Simulation summary

[HSE06] beta-Sn (space group I4_1/amd), biaxially strained by +2% in the (110) plane (remark: without LO-TO splitting): highest optical phonon frequency at Γ = 123 1/cm; vs lab value: unstrained Sn (β-Sn, I41/amd): highest zone-centre phonon 132.5 cm⁻¹ (Γ5 mode, neutron scattering)
[r²SCAN] ordered In0.2Ga0.8Sb (space group R3m), 3 GPa (remark: without LO-TO splitting): highest optical phonon frequency at Γ = 236 1/cm
[r²SCAN] Co1 Mo1 N2 (space group P6_3mc) (remark: without LO-TO splitting): highest optical phonon frequency at Γ = 834 1/cm
[PET-OMat-S (machine-learned potential)] Hf2ZrTa3Fe6 (space group Cmmm) (remark: without LO-TO splitting): highest optical phonon frequency at Γ = 224 1/cm
[r²SCAN] NbIr (space group P4/mmm), +0.8% biaxial strain in the (110) plane (remark: without LO-TO splitting): highest optical phonon frequency at Γ = 201 1/cm
[PET-OMat-S (machine-learned potential)] Hf2 Mo1 N3 (space group Immm) (remark: without LO-TO splitting): highest optical phonon frequency at Γ = 523 1/cm
[GGA-PBEsol] CdHgSTe (space group Cm) (remark: without LO-TO splitting): highest optical phonon frequency at Γ = 274 1/cm
[HSE06] Ga1 Ni2 Pd1 (space group P4/mmm) (remark: doubtful: it relaxed to a cell whose proportions differ from the given one's by over 8%; without LO-TO splitting): highest optical phonon frequency at Γ = 242 1/cm
[GGA-PBEsol] Al1 Lu1 O3 (space group R32) (remark: without LO-TO splitting): highest optical phonon frequency at Γ = 690 1/cm
[GGA-PBEsol] delafossite CuGaO2 (space group R-3m), 7.5 GPa (remark: without LO-TO splitting): highest optical phonon frequency at Γ = 742 1/cm; vs lab value: CuGaO2 (rhombohedral delafossite, R-3m) at ambient pressure: highest zone-centre phonon 729 cm⁻¹ (Raman spectroscopy)
[HSE06] Ga3 Pt1 Ta2 (space group R-3m) (remark: without LO-TO splitting): highest optical phonon frequency at Γ = 349 1/cm
[r²SCAN] P2 Sc1 V2 Zr1 (space group I4mm) (remark: without LO-TO splitting): highest optical phonon frequency at Γ = 374 1/cm
[r²SCAN] Mg2CoZn2Cu (space group C2/m) (remark: without LO-TO splitting): highest optical phonon frequency at Γ = 314 1/cm
[GGA-PBEsol] triclinic CuWO4 (space group P-1) (remark: not the ground state; without LO-TO splitting): highest optical phonon frequency at Γ = 867 1/cm; vs lab value: highest zone-centre phonon 906 cm⁻¹ (single crystal, Raman scattering)
[r²SCAN] zircon-type LuVO4 (remark: without LO-TO splitting): highest optical phonon frequency at Γ = 922 1/cm; vs lab value: highest zone-centre phonon 900 cm⁻¹ (single crystal, polarized micro-Raman spectroscopy)
[rVV10] α-MoTe2 (remark: without LO-TO splitting): highest optical phonon frequency at Γ = 273 1/cm; vs lab value: highest zone-centre phonon 290 cm⁻¹ (micro-Raman)